CsSn2(AsO4)3 in R-3c | hybrid DFT (HSE06) | magnetic moment: 0.0 μB per atom
Zr5In3C in P63/mcm | DFT (r2SCAN) | formation energy: -0.6 eV per atom
Ca3AgSn3 in C2/m | DFT (r2SCAN) | phonon-limited resistivity at 300 K along the best direction in r2SCAN: 20.61 μΩ cm
wurtzite-stannite Cu2MgSiS4 | derived from AMSET without the carriers' screening of phonons (r²SCAN's bands fitted to HSE06's, with spin-orbit coupling), and from the phonons' Boltzmann equation (r²SCAN) | peak figure of merit with holes at 900 K for the lattice scaled from 300 K: 0.423
TbFe2B2 in I4/mmm | DFT (r2SCAN) | shear modulus: 68 GPa | Young's modulus: 175 GPa
SnVO4 in Cmmm | DFT (r2SCAN) | magnetic moment: 0.2 μB per atom
SrCu3As2 in C2/m | phonons alone in r²SCAN, at 300 K | mean free path of electrons at 300 K in r2SCAN: 6.0 nm
Cs4RuO5 in C2 | DFT (r2SCAN) | largest atomic moment: 0.87 μB | magnetisation: 0.00 T
La2Al2Ge3 in R-3m | DFT (r2SCAN) | bulk modulus: 67 GPa
BaSrTa2O7 in Immm | hybrid DFT (HSE06) | lattice thermal conductivity in its best direction at 300 K by the Boltzmann equation in HSE06: 5.67 W/(m K)
Co3Pd8 in C2/m | phonons alone in PBEsol, with the spins held in order, at 300 K | phonon-limited mean free path of electrons at 300 K: 42.6 nm | phonon-limited resistivity at 300 K: 5.23 μΩ cm
stannite CuZn2GaSe4 in I-42m, (101) surface | r²SCAN+rVV10 | surface energy: 0.7 J/m²
Y4Zr3O12 in P-1 | strained cells' levels (r²SCAN, without spin-orbit coupling) | electrons' deformation potential: 0.8 eV
Er2Ni2In in P4/mbm | DFT (r2SCAN) | volume: 19 Å³ per atom
NbGe2 in P6222 | anisotropic Eliashberg theory in r²SCAN | superconducting temperature by anisotropic Eliashberg theory in r2SCAN: 5.8 K; vs expt.: superconducting temperature 2 K (roughly, by heat capacity, on a single crystal)
ErBO3 in C2/c | the Bethe-Salpeter equation for an X-ray absorption spectrum (on r²SCAN's bands) | cross-section at the first peak of the O K edge by the Bethe-Salpeter equation: 1.61 Mb
Ag2HgSnSeS3 in Cm | DFT (r2SCAN) | bulk modulus: 53 GPa
PrInO3 in Pnma | DFT (r2SCAN) | electronic permittivity by r2SCAN: 4.43
CdAl5O8 in F-43m | DFT (r2SCAN) | density: 4.40 g/cm³ | energy above competing phases: 307 meV/atom | cohesive energy: 5.72 eV/atom | states at Fermi level: 0.09 per eV per atom
HgGa4Sb4Te in Cm, temperature: 600, bands: hse06, doping: 19 | Boltzmann transport at a constant relaxation time (r²SCAN's bands fitted to HSE06's, with spin-orbit coupling) | Seebeck coefficient with 10¹⁹ holes per cm³ at 600 K from the bands alone: 303 μV/K | conductivity mass with 10¹⁹ holes per cm³ at 600 K: 0.37 mₑ | complexity factor with 10¹⁹ holes per cm³ at 600 K: 1.7 | peak power factor with holes at 600 K for 10 fs: 13.0 μW/(cm K²) | peak power factor with holes at 600 K for 10 fs along the best axis: 15.4 μW/(cm K²) | ratio of the best axis's peak power factor with holes at 600 K to the worst axis's at that doping: 1.4
L21 HoCu2In | r²SCAN+rVV10 | shear modulus: 49 GPa | Young's modulus: 128 GPa
orthorhombic YPdAl(100) surface | DFT (r2SCAN) | surface energy: 1.5 J/m²
Pd5Te2 in C2/m, (010) surface | DFT (r2SCAN) | work function: 4.8 eV
La4PtSe3 in Cmmm | r²SCAN+rVV10 | volume: 28 Å³ per atom
ScMg2Sn in P4/mmm | DFT (r2SCAN) | density: 4.07 g/cm³ | energy above competing phases: -6 meV/atom | cohesive energy: 3.08 eV/atom | states at Fermi level: 0.35 per eV per atom
AgCuHgSiS4 in Pc, temperature: 300 | hybrid DFT (HSE06) | lattice thermal conductivity along c at 300 K by the Boltzmann equation in HSE06: 0.90 W/(m K)
ordered Hg0.5Zn0.5Te in I-42d | perturbation theory for the dielectric response (r²SCAN) | electronic permittivity behind the polarons: 10.34
Ag6RhF12 in R-3 | Meep, on r²SCAN | wire-grid extinction ratio at 248 nm: 1.9 dB | wire-grid transmittance at 248 nm: 78 %
Tm3MgRh4 in R-3m, gap: HSE06, wavelength: 193, period: 100, width: 30, height: 150 | r²SCAN, with independent particles | film's refractive index n at 193 nm: 1.66 | film's extinction coefficient k at 193 nm: 1.98
GaSbS4 in P2/m | vdW-DF3-opt2 | formation energy: -0.3 eV per atom
ordered Rb0.5Na0.5TaO3 in P4/mmm | DFT (r2SCAN) | electronic permittivity by r2SCAN: 4.90
Ca4GeO6 in R-3c | DFT (r2SCAN) | volume: 12 Å³ per atom